With DFT-HSE06, we obtain for In2GaAlAs4 (space group P3m1) a theoretical energy gap of 0.51 eV.
With rev-vdW-DF2, we obtain for Al1 Cl2 Cr1 O2 (space group Pmm2, no. 25) (ε = +3% along [010], all other strain components zero) a theoretical energy gap of 1.12 eV.
Calculations on matlockite PbFCl (4 GPa) with PBE0 yield a theoretical energy gap of 5.20 eV. Measurements on PbFCl (P4/nmm) at ambient pressure find a band gap of 5.2 eV (single crystal, reflection spectroscopy).
With DFT-HSE06, we obtain for Ga1 O3 Y1 (space group R32, no. 155) a theoretical energy gap of 4.96 eV.
Calculations on Cd2 In2 O5 (space group P6₃/mmc, no. 194) (using the Zn₂In₂O₅ cell parameters) with HSE06@PBE yield a theoretical energy gap of 1.76 eV.
Calculations on Hf1 O8 Si2 Sn1 (space group Pm, no. 6) (ε_biax = +1% in the (001) plane) with DFT-PBEsol yield a theoretical energy gap of 2.28 eV.
With rSCAN, we obtain for Au1 Co1 Cu1 (space group P3m1, no. 156) (5 GPa) a theoretical energy gap of 0.00 eV.
Calculations on Ge1 Si2 (space group P3m1, no. 156) (ε = -3% along [0001], all other strain components zero) with GW (G0W0@PBE) yield a theoretical energy gap of 0.62 eV.
With HSE06@PBE, we obtain for Ge1 O4 Zr1 (space group Pmn2₁, no. 31) (ε_biax = +1.5% in the (100) plane) a theoretical energy gap of 3.63 eV.
With GW (G0W0@PBE), we obtain for Cl1 Li4 P1 (space group R3̄m, no. 166) (ε_biax = -1.5% in the (0001) plane) a theoretical energy gap of 1.89 eV.
With DFT-PBE, we obtain for Ir2CoNi5Si8 (space group Pm) (at 3 GPa) a theoretical energy gap of 0.00 eV.
Calculations on As1 Ga2 In2 Sb3 (space group R3m, no. 160) (using the In₂Ga₂PSb₃ cell parameters) with revPBE yield a theoretical energy gap of 0.00 eV.
Calculations on TiHfO4 (space group Pmma) with HSEsol yield a theoretical energy gap of 5.32 eV. In the lab, TiHfO4 (orthorhombic, Pbcn) shows an optical gap of 3.42 eV (nanostructure, nanocrystalline sputtered film, allowed indirect transition, optical transmission).
With HSE06@PBE, we obtain for Mo3 S8 W1 (space group Pmm2, no. 25) (ε_biax = -1% in the (010) plane) a theoretical energy gap of 1.41 eV.
With HSE06@PBE, we obtain for Cd1 Mg1 O3 Zn1 (space group Cm, no. 8) (uniaxially strained by +3% along [001]) a theoretical energy gap of 2.38 eV.
Calculations on Mg2 O6 Ti1 Zr1 (space group R3, no. 146) with DFT (LDA) yield a theoretical energy gap of 3.20 eV.
With DFT-HSE06, we obtain for Rb2PtSi2 (space group P-3m1) (remark: doubtful: the step to a band edge, which was taken from another method's bands, may not hold here) a theoretical energy gap of 0.40 eV.
With GW (G0W0@PBEsol), we obtain for Cl4 Cu1 Ga1 (space group Cmmm, no. 65) a theoretical energy gap of 1.05 eV.
With HSE06+D4, we obtain for As7 Ga3 In4 (space group R3m, no. 160) a theoretical energy gap of 0.48 eV.
Calculations on Ge3 S1 Se3 Sn1 (space group Pm, no. 6) (ε = +3% along [001], all other strain components zero) with HSE06@PBE yield a theoretical energy gap of 0.98 eV.
Calculations on Cd2 Te3 Zn1 (space group P3m1, no. 156) with DFT-PBE yield a theoretical energy gap of 0.62 eV.
With DFT-r2SCAN, we obtain for Hf1 O6 Sn1 Sr2 (space group I4/m, no. 87) (uniaxially strained by -1% along [110]) a theoretical energy gap of 5.02 eV.
Calculations on Ge5Si7 (space group P3m1) with DFT-HSE06 yield a theoretical energy gap of 0.78 eV.
Calculations on In4 P3 Sb1 (space group Amm2, no. 38) (uniaxially strained by +2.4% along [010]) with DFT-HSE06 (remark: doubtful: the step to a band edge, which was taken from another method's bands, may not hold here) yield a theoretical energy gap of 0.00 eV.
With HSE06@PBE, we obtain for Lu1 Nb1 O8 Si2 (space group I4̄m2, no. 119) (ε_biax = +1.5% in the (001) plane) a theoretical energy gap of 4.89 eV.
Calculations on N2 Si1 Zn1 (space group P3m1, no. 156) (uniaxially strained by -0.5% along [0001]) with DFT-PBE yield a theoretical energy gap of 0.69 eV.
Calculations on Ge1 N8 Si5 (space group Pm, no. 6) (uniaxially strained by +1% along [100]) with DFT-PBE yield a theoretical energy gap of 3.92 eV.
Calculations on rock-salt NaI with PBE+D3(BJ) yield a theoretical energy gap of 3.78 eV. When it is measured, the band gap is 5.9 eV (at an uncertain temperature).
Calculations on GaAlO3 (space group R3c) with DFT-PBEsol yield a theoretical energy gap of 3.68 eV. In experiments on GaAlO3 (alloy, R-3c), the band gap is 6.45 eV (film, XPS energy-loss onset).
Calculations on Bi4 Cs4 Ni1 Pd1 (space group C2/m, no. 12) with DFT-HSE06 yield a theoretical energy gap of 0.89 eV.
With DFT (LDA), we obtain for Al4 In2 N5 P1 (space group P3m1, no. 156) a theoretical energy gap of 0.00 eV.
Calculations on α-Si₃N₄ ((0001) in-plane biaxial strain of +3%, no out-of-plane cell relaxation) with r²SCAN0 yield a theoretical energy gap of 6.68 eV. Experiment gives unstrained Si3N4 (P31c) an optical gap of 5.6 eV (powder, diffuse reflectance edge).